When tetragonal AuCuNi2Sn8 [P4/mmm, tetragonal] (superlattice with 1/1 periodicity) is calculated with LDA, the density of states within about 0.4 eV of the Fermi level is 0.437 states/eV per atom.

We ran r2SCAN on hexagonal InSn [P-6m2, hexagonal] (superlattice with 3/3 periodicity) (remark: doubtful: the k-mesh, or the interpolation on it, may be too coarse) and found that its mean distance to the nearest neighbour is 3.293 Å, its lattice constant a is 3.293 Å and its lattice constant c is 17.15 Å.

We ran HSE06 on L12 Al3Tm and found that its calculated band gap is 0.00 eV.

We ran PET-OMAD-S (machine-learned potential) on Ca2Pd2In [Immm] and found that its bulk modulus is 66 GPa.

We ran PBEsol on tetragonal Co8Lu2NbV [P-4m2, tetragonal] (superlattice with 1/1 periodicity) and found that its formation energy is -0.14 eV per atom.

When tetragonal Ni4Pt [I4/m, tetragonal] is calculated with MS-B86bl, the magnetic moment is 0.67 μB per atom.

We ran LDA on CaIrO3 [Cmcm] and found that its density of states within about 0.4 eV of the Fermi level is 0.546 states/eV per atom and its largest spin moment on one atom is 0.000 μB.

We ran HSE06 on tetragonal AsIn2P [P4/nmm, tetragonal] (superlattice with 2/2 periodicity) (remark: doubtful: it includes the strain energy of another functional's geometry) and found that its formation energy is -0.04 eV per atom.

When Cr3Mo3Ge2 [R32] (1 + 1 superlattice) is calculated with PBEsol, the bulk modulus is 251 GPa.

When hexagonal AuBaSi [P-6m2, hexagonal] is calculated with RPA@r2SCAN, the formation energy is -0.55 eV per atom.

When monoclinic Br4Cl2Cs2GeSn [Cm, monoclinic] (superlattice with 1/1 periodicity) is calculated with r2SCAN, the hole mass (harmonic mean over directions) is 0.071 m_e.

We ran PBEsol on tetragonal indium nitride [P4_2/mnm, tetragonal] and found that its volume is 16.2 Å³ per atom. In experiments on InN (P63mc), the volume is 15.39 Å³/atom (diffraction).

When rhombohedral HfO6SnZn2 [R3, rhombohedral] (superlattice with 2/2 periodicity) is calculated with PBEsol, the volume is 11.4 Å³ per atom.

When orthorhombic FeRuV2 [Pmma, orthorhombic] (superlattice with 2/2 periodicity) is calculated with PBEsol, the density of states within about 0.4 eV of the Fermi level is 1.237 states/eV per atom, the spin polarisation near the Fermi level is 30.52 % and the largest spin moment on one atom is 1.224 μB.

When orthorhombic CoGeZr [Pnma, orthorhombic] is calculated with r2SCAN+rVV10, the formation energy is -0.70 eV per atom.

When rhombohedral CoCr3Nb2 [R-3m, rhombohedral] is calculated with MACE-MPA-0 (machine-learned potential), the bulk modulus is 192 GPa.

We ran EAM (force field) on hexagonal Ni6PdPt [P-6m2, hexagonal] (superlattice with 1/1 periodicity) and found that its volume is 11.7 Å³ per atom.

We ran PBEsol on orthorhombic CsKN4NbV [Pmm2, orthorhombic] (superlattice with 2/2 periodicity) and found that its calculated band gap is 0.94 eV.

When LiYbAg2SbP [P3m1] (1 + 1 superlattice) is calculated with LDA, the density of states within about 0.4 eV of the Fermi level is 0.163 states/eV per atom.

We ran HSE06+D3 on trigonal HfS4Ti [P-3m1, trigonal] (superlattice with 2/2 periodicity) and found that its calculated band gap is 1.13 eV.

We ran MACE-MPA-0 (machine-learned potential) on tetragonal AgAuPt6 [P4/mmm, tetragonal] (superlattice with 1/1 periodicity) and found that its formation energy is 0.06 eV per atom.

We ran vdW-DF-cx on orthorhombic Pt3Ti2 [Cmcm, orthorhombic] and found that its calculated band gap is 0.00 eV.

When NiSiGe [P4/mmm] (2 + 2 superlattice) is calculated with r2SCAN, the formation energy is -0.23 eV per atom.

We ran r2SCAN on orthorhombic AuCaCoGeSi [Imm2, orthorhombic] (superlattice with 1/1 periodicity) and found that its magnetic moment is 0.30 μB per atom.

We ran PET-OMat-S (machine-learned potential) on monoclinic Na2RhSbSe4 [P2_1/m, monoclinic] (superlattice with 2/2 periodicity) and found that its formation energy is -0.63 eV per atom.

When tetragonal Bi2CoLa [P4/nmm, tetragonal] is calculated with PBEsol, the lattice constant a is 4.522 Å, the lattice constant c is 9.814 Å, the density is 10.19 g/cm³, the mean distance to the nearest neighbour is 2.915 Å and the mean distance from La to its 13 nearest neighbours is 3.353 Å.

We ran HSE06 on TaSi2 [Fddd] and found that its density of states within about 0.4 eV of the Fermi level is 0.200 states/eV per atom.

When tetragonal F2La2SSe [P4mm, tetragonal] (superlattice with 1/1 periodicity) is calculated with HSE06, the volume is 19.7 Å³ per atom.

We ran PBEsol on tetragonal zinc diarsenide [I4_122, tetragonal] and found that its density is 5.711 g/cm³, its mean distance to the nearest neighbour is 2.476 Å, its lattice constant a is 7.570 Å, its lattice constant c is 4.368 Å and its mean distance from Zn to its 4 nearest neighbours is 2.526 Å. Experiment gives ZnAs2 (orthorhombic) a density of 5.08 g/cm³.

When Ni2Pd2Si [Cmmm] (1 + 1 superlattice) is calculated with r2SCAN, the reflectance at 589 nm is 57.58 %, the refractive index at 589 nm is 2.538, the extinction coefficient at 589 nm is 3.378, the refractive index at 193 nm is 1.280 and the extinction coefficient at 193 nm is 1.730.

When Zr2CuP2 [P63/mmc] is calculated with PET-MAD-S 1.6 (machine-learned potential), the volume is 16.6 Å³ per atom.

When rock-salt CdTe [Fm-3m] is calculated with AM05, the density of states within about 0.4 eV of the Fermi level is 0.440 states/eV per atom.